Computed values

With DFT (r2SCAN), we obtain for PdCu3N (Pm-3m) an energy of formation of 0.05 eV per atom.
With DFT (r2SCAN), we obtain for Li7MoTc5O24 (No. 31) a density of 3.58 g/cm³, an energy above competing phases of 12 meV/atom and a cohesive energy of 5.02 eV/atom.
Calculations on MgMnS2 (No. 58) with a study of an altermagnet's splitting in HSE06 (with r²SCAN+rVV10's k-mesh correction) (remark: from a coarse k-mesh) yield a mean altermagnetic splitting in HSE06 of 0.129 eV.
With hybrid DFT (HSE06), we obtain for KBi2CuS4 (Cmc21) a calculated least direct gap of 1.42 eV.
Calculations on Mn5O8 (R-3m) (double counting: following, kelvin: 600) with PBEsol+DMFT at 600 K yield a magnetic ions' share of the states at the poorer edge of the gap by DMFT, taken as 0 if there is no gap or a wide band sets it of 54 %.
With r²SCAN+rVV10, we obtain for Sb2O3 (No. 4) a density of 5.63 g/cm³, an energy above competing phases of 19 meV/atom and a cohesive energy of 4.26 eV/atom. Experimentally, Sb2O3 (phase not stated) has a density of 5.82 g/cm³ and a cohesive energy of 4.14 eV per atom (heats of formation).
Calculations on CuNbO3 (No. 161) with DFT (r2SCAN) yield a density of 6.12 g/cm³, an energy above competing phases of 77 meV/atom and a cohesive energy of 5.87 eV/atom.
Calculations on Sc2O3 (No. 167) with hybrid DFT (HSE06) yield a volume of 11.6 Å³ per atom. Experimentally, Sc2O3 (Ia-3) has a volume of 11.96 Å³/atom (diffraction).
Calculations on Li3CuMn2Te4 (No. 111) with DFT (r2SCAN) yield a spin polarisation of a current along its best direction of 0.0 %, a largest altermagnetic splitting of 0.00 eV, a mean altermagnetic splitting of 0.000 eV and a lead of the best altermagnetic order over the best other of -1.6 meV per magnetic atom.
Calculations on Mn2GeO4 (No. 55) (double counting: following, kelvin: 600) with PBEsol+DMFT at 600 K, paramagnetic yield a gap of the paramagnet by DMFT of 3.2 eV, a paramagnet's largest lasting local moment along one axis by DMFT of 4.8 μB and a largest instantaneous local moment along one axis by DMFT of 4.86 μB.
Calculations on ZnNiO2 (No. 123) with r²SCAN+U+rVV10 fit to orders, Monte Carlo yield a Néel temperature by the fit to orders of 309 K.
With r²SCAN+rVV10, we obtain for Rb2YBiS4 (No. 13) a density of 4.48 g/cm³, an energy above competing phases of -1 meV/atom and a cohesive energy of 4.17 eV/atom.
With r²SCAN+D4, we obtain for SbCl3F2 (I-4) a volume of 24.4 Å³ per atom. When it is measured, the volume is 25.94 Å³/atom (diffraction).
With r²SCAN+U, we obtain for LiV2F5 (I41/amd) a density of 3.14 g/cm³ and an energy above competing phases of 90 meV/atom.
With HSEsol, we obtain for K4LiAl5Te10 (No. 82) an energy of formation of -0.85 eV per atom.
With an optimally tuned hybrid (PBE-based), we obtain for CuBS2 (No. 122) a tuned share of exact exchange at short range of 24.4 % and a spread of the Wannier function that it's tuned on of 3.36 Å².
With DFT (r2SCAN), we obtain for LuFe2Co3 (No. 191) an energy of formation of -0.17 eV per atom.
With DFT (PBE), we obtain for LuNi2Ge2 (No. 139) an energy of formation of -0.62 eV per atom.
With DFT (PBE), we obtain for LiCaAuGe (No. 216) an energy of formation of -0.52 eV per atom.
With DD-r²SCANH with spin-orbit coupling, we obtain for delafossite CuCoO2 an excess of the least direct gap over the band gap by DD-r2SCANH of 0.76 eV.
Calculations on double perovskite Sr2MgMoO6 (No. 87) with hybrid DFT (HSE06) yield an energy of formation of -2.67 eV per atom.
With DFT (r2SCAN), we obtain for Sc2MgGaSi (Pmc21) a shear modulus of 61 GPa and a Young's modulus of 147 GPa.
With DFT (PBE), we obtain for Li2Rh2Be15 (No. 187) a shear modulus of 110 GPa and a Young's modulus of 252 GPa.
With r²SCAN+rVV10, we obtain for Cs2CrI4 (No. 14) a volume of 45.8 Å³ per atom.